[hybrid DFT (HSE06)] As2MgNi4 (space group P42/mnm), neutral V_As, 28 atoms per supercell, pure elements as reference (remark: doubtful: it includes the strain energy of another functional's geometry): energy of formation = 2.01 eV
[DFT-PBEsol] As2AuIn (010) surface (space group C2/m), 5.5 Å thick film (remark: doubtful): N(E) within ~0.2 eV of EF = 0.366 states/eV per atom
[MS0] Al3N2O6Sc3 (space group C2/m), neutral V_N, 28 atoms per supercell, pure elements as reference (remark: doubtful: it includes the strain energy of another functional's geometry): energy of formation = 4.34 eV
[hybrid DFT (HSE06)] FH4K5 (100) surface (space group Immm), 5.9 Å thick film: specific surface energy = 0.34 J/m2
[PET-OMat-S (machine-learned potential)] As4GaIn4N (100) surface (space group I-4), 4.5 Å thick film: specific surface energy = 0.78 J/m2
[DFT (r2SCAN)] chalcopyrite copper gallium disulfide, Zn_Ga, 1/8 substitution: ΔE_sub = 0.33 eV
[hybrid DFT (HSE06)] GaInP2 (010) surface (space group Cm), 8.0 Å thick film: theoretical band gap = 1.96 eV; vs measured: bulk GaInP2 (alloy, F-43m): band gap = 1.9 eV (295 K)
[optB88-vdW] Hf2Pt2Sc (space group P4/mbm), Ti_Sc, 1/6 substitution: N(E) within ~0.4 eV of EF = 0.971 states/eV per atom
[hybrid DFT (HSE06)] Au5Ba (10-10) surface (space group P6/mmm), 4.0 Å thick film (remark: doubtful: it includes the strain energy of another functional's geometry): specific surface energy = 0.89 J/m2
[hybrid DFT (HSE06)] ZrRhAs (space group F-43m): theoretical largest eigenvalue gap in the neighborhood of the Fermi level = 1.791 eV, theoretical energy separation between the highest filled and lowest empty states = 1.791 eV
[DFT-PBEsol] Sb3SnTe6, Cl_Te (site 3 of 6) in a sheet, 1/12 substitution: N(E) within ~0.4 eV of EF = 0.314 states/eV per atom
[DFT-PBEsol] Cr4Mo5 (space group I4/mmm): N(E) within ~0.4 eV of EF = 0.799 states/eV per atom, GH = 124.8 GPa, Hill-averaged Young's modulus = 324.8 GPa, stiffness matrix element C11 = 480.7 GPa, stiffness matrix element C12 = 167.3 GPa, stiffness matrix element C13 = 168.2 GPa